Simulation summary

Q: What does HSE06 give for orthorhombic Ti₅Si (titanium silicide) (space group #65)?
A: The formation energy from the elements is -0.28 eV/atom.

Q: What does GGA-PBEsol give for orthorhombic tantalum carbide (space group #63)?
A: The formation energy from the elements is -0.28 eV/atom.
As measured, TaC (Fm-3m) has a formation enthalpy of -143.6 kJ/mol (298 K).

Q: What does BEEF-vdW give for tetragonal Ba₂NbO₄ (barium niobium oxide) (space group #139)?
A: The formation energy from the elements is -2.86 eV/atom.

Task: estimate the r²SCAN result for ScPt2Cd (space group P4/mmm).
Answer: formation energy from the elements -0.95 eV/atom

Task: estimate the PET-OMAD-S (machine-learned potential) result for tetragonal Rh₄InAl₃ intermetallic (space group #123).
Answer: formation energy from the elements -0.88 eV/atom

Task: estimate the LDA result for trigonal Hf₃PtTe₈ (hafnium platinum telluride) (space group #164) (remark: doubtful: it includes the strain energy of another functional's geometry).
Answer: formation energy from the elements -0.70 eV/atom

Task: estimate the r2SCAN+rVV10 result for hexagonal VPt₃ intermetallic (space group #194) (ferromagnetically ordered).
Answer: formation energy from the elements -0.50 eV/atom
As measured, VPt3 (I4/mmm) has a formation enthalpy of -0.284 eV/atom (direct synthesis calorimetry at 1473 K).

Q: What does MS1 give for triclinic MgAg₂GeSe₄ (space group #1) (remark: doubtful: it includes the strain energy of another functional's geometry)?
A: The formation energy from the elements is -0.46 eV/atom.

Q: What does PET-OMat-S (machine-learned potential) give for TiMo2Si3C6 (space group P3m1)?
A: The formation energy from the elements is 0.04 eV/atom.

Task: estimate the RPA@PBEsol result for MnCoGe (space group I4mm) (remark: doubtful: it includes the strain energy of another functional's geometry).
Answer: formation energy from the elements 0.04 eV/atom

Task: estimate the GGA-PBEsol result for cubic germanium selenide.
Answer: formation energy from the elements -0.24 eV/atom
In the lab, GeSe (Pnma) shows a formation enthalpy of -50.3 kJ/mol (298.15 K, fluorine combustion calorimetry).

Q: What does PET-OMat-S (machine-learned potential) give for Ti5VRhNi (space group Pmm2)?
A: The formation energy from the elements is -0.30 eV/atom.

Task: estimate the HSE06 result for orthorhombic CaMg₂CrSe₄ (calcium magnesium chromium selenide) (space group #69) (remark: not the ground state).
Answer: formation energy from the elements -1.41 eV/atom

Task: estimate the GGA-PBEsol result for trigonal Mg₂PbCl₆ (magnesium lead chloride) (space group #162).
Answer: formation energy from the elements -1.68 eV/atom

Task: estimate the r²SCAN result for CsLiZrF6 (space group P312).
Answer: formation energy from the elements -3.69 eV/atom

Task: estimate the WC result for monoclinic HfTiMo₂N₂ (hafnium titanium molybdenum nitride) (space group #6) (remark: doubtful: it includes the strain energy of another functional's geometry).
Answer: formation energy from the elements -0.97 eV/atom